Computed values

r²SCAN+rVV10 gives monoclinic lanthanum yttrium scandium antimonide (LaY2ScSb4) (P2/m) a volume of 29.8 Å³ per atom.
r2SCAN gives AgAu2Sn4 (R-3m) a volume of 24.0 Å³ per atom.
r2SCAN predicts that orthorhombic Mg-Cu-Ga compound MgCu6Ga6 (Immm) has a volume of 14.1 Å³ per atom.
r²SCAN+rVV10 predicts that monoclinic CsCuPo (C2/m) has a volume of 36.2 Å³ per atom.
r²SCAN+rVV10 predicts that RbSr2SbCl8 (P2/m) has a volume of 31.7 Å³ per atom.
r2SCAN predicts that tetragonal TiCuGeSi (P4/nmm) has a volume of 14.3 Å³ per atom.
r2SCAN gives monoclinic La-Ir compound La5Ir2 (C2/c) a volume of 30.6 Å³ per atom.
r2SCAN predicts that La2MgAl3 (R-3m) has a volume of 23.5 Å³ per atom.
r²SCAN+rVV10 predicts that CaAg2GeBr6 (C2/c) has a volume of 29.2 Å³ per atom.
r2SCAN predicts that tetragonal Hf-Ti-Pd compound HfTi2Pd (P4mm) has a volume of 17.4 Å³ per atom.
r2SCAN gives Li2BeH4 (I-42m) a volume of 9.3 Å³ per atom. Measurements on Li2BeH4 (P21/c) find a volume of 8.76 Å³/atom (293 K, diffraction).
r2SCAN predicts that orthorhombic strontium calcium tin nitride (Sr3Ca4Sn3N2) (Cmmm) has a volume of 26.1 Å³ per atom.
r²SCAN+rVV10 gives triclinic C10H6F3LiN6 (P-1) a volume of 11.9 Å³ per atom.
r2SCAN gives tetragonal Au-Nb-Ga compound Au2NbGa (P4/mmm) a volume of 17.1 Å³ per atom.
r2SCAN predicts that LaCuAgSn2 (I-4m2) has a volume of 23.3 Å³ per atom.
r2SCAN predicts that Ta2WMo (Fm-3m) has a volume of 16.7 Å³ per atom.
r2SCAN gives hexagonal Li10N3I (P-6m2) a volume of 13.3 Å³ per atom.
r²SCAN+rVV10 predicts that orthorhombic barium palladium phosphide (BaPdP2) (Amm2) has a volume of 24.5 Å³ per atom.
r2SCAN predicts that tetragonal niobium nitride (Nb8N) (P42/mnm) has a volume of 16.7 Å³ per atom.
r2SCAN predicts that TcAl6 (Cmcm) has a volume of 15.9 Å³ per atom.
r²SCAN+U gives triclinic MgCoFe2Ti3(PO4)6 (P1) a volume of 12.2 Å³ per atom.
r²SCAN+rVV10 predicts that triclinic cesium bismuth sulfide (CsBi2S4) (P-1) has a volume of 29.1 Å³ per atom.
r2SCAN gives tetragonal barium rhodium tin antimonide (Ba2Rh4Sn3Sb) (P-4m2) a volume of 23.3 Å³ per atom.
r2SCAN predicts that monoclinic nickel phosphide (NiP4) (P21/c) has a volume of 15.1 Å³ per atom.